Task: estimate the r2SCAN meta-GGA result for LiCa4Sb2N in I-4m2.
Answer: magnetization M 0.0 μ_B/atom

Q: What does r2SCAN+rVV10 give for 2H-PbI2 in P-3m1?
A: The magnetization M is 0.0 μ_B/atom.

Q: What does r2SCAN meta-GGA give for Rh6GeBiAs3 in P-6m2?
A: The magnetization M is 0.0 μ_B/atom.

Q: What does r2SCAN meta-GGA give for Eu2MgSi2O7 in P-421m (remark: the magnetic order is undecided)?
A: The magnetization M is 1.2 μ_B/atom.
Experimentally, it has a saturation moment per atom of 1.1 μB (powder, M(H) up to 9 T at 1.8 K).

Task: estimate the r2SCAN meta-GGA result for hexagonal Al<sub>2</sub>B<sub>3</sub>O<sub>6</sub>N in P6<sub>3</sub>mc.
Answer: magnetization M 0.0 μ_B/atom

Task: estimate the r2SCAN+rVV10 result for tetragonal indium antimonate in I4<sub>1</sub>md.
Answer: magnetization M 0.0 μ_B/atom

Q: What does r2SCAN meta-GGA give for orthorhombic TcP<sub>2</sub> in Pnnm?
A: The magnetization M is 0.0 μ_B/atom.

Q: What does HSE06 hybrid DFT give for sillimanite (Al<sub>2</sub>SiO<sub>5</sub>)?
A: The magnetization M is 0.0 μ_B/atom.

Task: estimate the r2SCAN meta-GGA result for LaSiP3 in P21/c.
Answer: magnetization M 0.0 μ_B/atom

Task: estimate the r2SCAN meta-GGA result for hexagonal PbTlCdPd<sub>3</sub> in P-6m2.
Answer: magnetization M 0.0 μ_B/atom

Q: What does r2SCAN meta-GGA give for calcite-type scandium borate?
A: The magnetization M is 0.0 μ_B/atom.

Task: estimate the r2SCAN meta-GGA result for orthorhombic GaCsSiO<sub>4</sub> in Pna2<sub>1</sub>.
Answer: magnetization M 0.0 μ_B/atom